Calculated properties

With HSE06, we obtain for orthorhombic intermetallic IrPtAl<sub>2</sub> (space group Cmme) (at the lattice parameters of IrCuAl<sub>2</sub>) a calculated electronic band gap of 0.00 eV. Calculations on monoclinic Cs<sub>2</sub>Li<sub>2</sub>Cd<sub>2</sub>Te<sub>3</sub>Se (space group C2) with PBEsol yield a bulk elastic modulus of 21 GPa. Calculations on orthorhombic intermetallic MnAu<sub>2</sub> (space group Immm) with PBEsol yield a softest optical mode frequency at q = 0 (negative if unstable) of 115.2 1/cm. Calculations on orthorhombic potassium niobium oxide (K<sub>3</sub>NbO<sub>4</sub>) (space group Imm2) with r2SCAN (remark: without LO-TO splitting) yield a highest Γ-point phonon frequency of 849 1/cm. Calculations on Mg3Cu3Ge (space group R-3m) with PET-MAD-S 1.6 (machine-learned potential) yield a volume of 16.3 Å³ per atom. Calculations on Ta2WMo3 (space group Amm2) with LAK yield a density of states N(E) averaged over approximately E<sub>F</sub> ± 0.2 eV of 0.477 states/eV per atom. With PBEsol, we obtain for monoclinic intermetallic MgHg<sub>3</sub>RhNi (space group C2/m) (pressure: 12 GPa) a volume of 17.8 Å³ per atom. When unstrained NiSn (P63/mmc) is measured, the volume is 18.18 Å³/atom (diffraction). Calculations on NiSn (space group P63/mmc) (-1.5% uniaxial strain along [0001]) with WC yield a volume of 16.7 Å³ per atom. With PBEsol+SOC, we obtain for orthorhombic intermetallic FeCoNiPt (space group Pmmm) a density of states N(E) averaged over approximately E<sub>F</sub> ± 0.4 eV of 0.881 states/eV per atom, a highest spin moment of any atom of 2.832 μ_B and a largest single-atom μ<sub>orb</sub> (magnitude) of 0.081 μ_B. With MS-PBEl, we obtain for cubic Ti<sub>2</sub>C a volume of 13.4 Å³ per atom. With r2SCAN, we obtain for cubic zirconium manganese cobalt germanide (ZrMnCoGe) (space group F-43m) (remark: without LO-TO splitting) a highest Γ-point phonon frequency of 259 1/cm. Calculations on cubic intermetallic Mg<sub>2</sub>ScAu (space group F-43m) with PBEsol yield a single-crystal elastic constant C44 of 65.79 GPa, an unscreened plasma energy averaged over polarisation directions of 3.127 eV, a directionally averaged resistivity–mean free path product of 21.59 10⁻¹⁶ Ω m², a Poisson's ratio (Voigt–Reuss–Hill average) of 0.288, a polycrystalline longitudinal elastic wave velocity v<sub>l</sub> of 4.391 km/s and a polycrystalline transverse sound velocity of 2.397 km/s.